{"formula": "trigonal ordered Hf0.5Zr0.5S2", "sg": "P-3m1", "case": "-2.4% uniaxial strain along [1-100], other dimensions held", "xc": "GW (G0W0@PBE)", "calculated band gap [eV]": 1.38}
{"formula": "rhombohedral CdMn3Te4", "sg": "R3m", "case": "+0.8% biaxial strain in the (0001) plane", "xc": "PBE", "total magnetic moment per atom [Bohr magnetons per atom]": 1.88}
{"formula": "MnTc2VO8", "sg": "Cmcm", "xc": "PBE+U", "formation enthalpy [eV per atom]": -2.09}
{"formula": "hexagonal Ti3B2Si", "sg": "P63/mmc", "case": "+0.8% biaxial strain in the (0001) plane", "xc": "PBE", "lattice parameter a [angstrom]": 3.173, "c [angstrom]": 18.28, "mass density [g cm⁻³]": 4.028, "⟨dNN⟩ [angstrom]": 2.304, "distance from silicon to the closest atom in its first coordination shell [angstrom]": 2.702, "maximum first-shell bond length around silicon [angstrom]": 2.702}
{"formula": "hexagonal BN", "case": "+1.5% uniaxial strain along [1-100]", "xc": "rVV10", "mean atomic volume [A^3/atom]": 9.3, "lab value": "unstrained BN (P63/mmc): volume 9.04 Å³/atom (diffraction)"}
{"formula": "Y4As2Se3", "sg": "P-6m2", "xc": "MACE-MPA-0+D3(BJ) (machine-learned potential)", "mean atomic volume [A^3/atom]": 27.0}
{"formula": "tetragonal GaSb", "sg": "P4/mmm", "xc": "PBEsol", "lowest Γ-point phonon frequency excluding acoustic modes (imaginary reported as negative) [1/cm]": 29.82}
{"formula": "trigonal Y2O2Se", "sg": "P-3m1", "case": "+2% uniaxial strain along [0001], other dimensions held", "xc": "HSE06@PBE", "calculated band gap [eV]": 3.05}
{"formula": "monoclinic ordered Cd0.5Zn0.5Al2O4", "sg": "Cm", "xc": "PBEsol", "remark": "doubtful", "orientationally averaged effective hole mass (harmonic average) [m₀]": 2.626}
{"formula": "tetragonal ordered Cs0.5Na0.5PbBr3", "sg": "P4/mmm", "xc": "PBEsol", "mean atomic volume [A^3/atom]": 40.2}
{"formula": "rhombohedral SnPbSeTe", "sg": "R3m", "case": "-3.6% uniaxial strain along [0001]", "xc": "HSE06", "calculated lowest direct bandgap [eV]": 0.408}
{"formula": "cubic LaBaAlTiO6", "sg": "F-43m", "xc": "B3LYP", "calculated band gap [eV]": 4.67}